{"compound": "Na2Li3Si2H13", "space_group": "P321", "method": "r2SCAN", "calculated band gap [eV]": 2.4}
{"compound": "Pb3O4", "space_group": "Pnnm", "method": "r2SCAN+rVV10", "density [g/cm³]": 9.13, "energy above competing phases [meV/atom]": 96, "cohesive energy [eV/atom]": 4.06, "lab value": "Pb3O4 (minium, P42/mbc): density = 9100 kg/m³; Pb3O4 (tetragonal, P42/mbc): cohesive energy = 3.3927 eV per atom (0 K)"}
{"compound": "Ba2Bi3F13", "space_group": "P1", "method": "PBE", "formation energy [eV per atom]": -2.9}
{"compound": "RbAgFeF6", "space_group": "P4/nmm", "method": "r2SCAN+U", "density [g/cm³]": 4.09, "energy above competing phases [meV/atom]": 35}
{"compound": "CaLaTe2", "space_group": "Pmmn", "method": "PBE", "volume [Å³ per atom]": 33}
{"compound": "Si3(PO4)N3", "space_group": "R3m", "method": "r2SCAN", "formation energy [eV per atom]": -1.8}
{"compound": "BaMgMnBi2", "space_group": "P-3m1", "method": "r2SCAN", "magnetisation μ0M in r2SCAN [T]": 0.00}
{"compound": "BaZr(BO3)2", "space_group": "R-3m", "method": "HSE06", "magnetic moment [μB per atom]": 0.0}
{"compound": "LiVPO4", "space_group": "Cmcm", "system": "transition: Néel", "method": "r2SCAN+U fit to orders, mean field", "mean-field Néel temperature by the fit to orders [K]": 366}
{"compound": "Ba3Tc2O7", "space_group": "I4/mmm", "method": "HSE06", "calculated band gap [eV]": 2.8}
{"compound": "smithsonite (zinc carbonate)", "method": "GW (G0W0@r2SCAN)", "calculated band gap [eV]": 6.9}
{"compound": "LaMn2Si2", "space_group": "I4/mmm", "method": "PBE", "magnetic moment [μB per atom]": 0.0, "lab value": "net moment = 0.688 μB/atom (give or take 0.08, the ferromagnetic component of a canted order, at 3 K, by neutron diffraction, on a powder)"}
{"compound": "Cs2TiS3", "space_group": "Cmcm", "method": "PBEsol", "magnetic moment [μB per atom]": 0.0}
{"compound": "MnFeNi6", "space_group": "P4/mmm", "method": "r2SCAN", "density [g/cm³]": 8.73, "energy above competing phases [meV/atom]": -2, "cohesive energy [eV/atom]": 4.65, "states at Fermi level [per eV per atom]": 0.43}
{"compound": "LaIr2B2", "space_group": "Fddd", "method": "PBE", "bulk modulus [GPa]": 186}
{"compound": "ordered Sn0.6Ge0.4O2", "space_group": "P4_2/mnm", "method": "r2SCAN", "volume [Å³ per atom]": 11}
{"compound": "SrP4O11", "space_group": "P1", "method": "r2SCAN", "volume [Å³ per atom]": 15}
{"compound": "Ba2La2Cu2HgSiO10", "space_group": "Fmm2", "method": "r2SCAN", "magnetic moment [μB per atom]": 0.0}
{"compound": "ReMn6Ir6", "space_group": "I4/mmm", "method": "r2SCAN", "largest atomic moment [μB]": 3.62, "magnetisation [T]": 0.00, "size of the spin polarisation at Fermi level [%]": 0.0, "lead of parallel spins over the best other order [meV per magnetic atom]": -360}
{"compound": "Mn3CrF10", "space_group": "P-1", "method": "PBE", "volume [Å³ per atom]": 14}
{"compound": "KRu2Sb2", "space_group": "I4/mmm", "method": "r2SCAN", "volume [Å³ per atom]": 25}
{"compound": "Na3PSe4 (sodium tetraselenophosphate)", "space_group": "P-42_1c", "method": "an optimally tuned hybrid with spin-orbit coupling", "calculated band gap [eV]": 2.9}
{"compound": "Y2MgNi3Sb3", "space_group": "Imm2", "system": "no spin", "method": "r2SCAN", "formation energy [eV per atom]": -0.8}
{"compound": "Mn3RhAl4", "space_group": "P4/mmm", "method": "r2SCAN", "magnetic moment [μB per atom]": 1.1}
{"compound": "CrTc2O8", "space_group": "C2/m", "method": "r2SCAN+rVV10", "magnetic moment [μB per atom]": 0.0}
{"compound": "K2Te3", "space_group": "Cmc21", "method": "r2SCAN+rVV10", "calculated band gap [eV]": 0.8}
{"compound": "OsAsTe", "space_group": "P21/c", "method": "HSE06", "calculated least direct gap [eV]": 2.20}
{"compound": "Ca2MnOsO6", "space_group": "P21/c", "method": "r2SCAN", "largest atomic moment [μB]": 3.07, "magnetisation [T]": 0.10, "size of the spin polarisation at Fermi level [%]": 100}
{"compound": "NaEuAsS4", "space_group": "Ama2", "method": "r2SCAN", "volume [Å³ per atom]": 24, "lab value": "volume = 24.06 Å³/atom (100 K, diffraction)"}
{"compound": "Ba(OH)2·2H2O", "space_group": "Cm", "method": "HSE06", "calculated least direct gap [eV]": 6.54}
{"compound": "TlNiCl3", "space_group": "Pm-3m", "method": "r2SCAN+rVV10", "bulk modulus [GPa]": 51}
{"compound": "KNa2BO3", "space_group": "Pmmn", "method": "G0W0@r2SCAN", "calculated excess of the least direct gap over the band gap by G0W0, before the exciton [eV]": 0.34}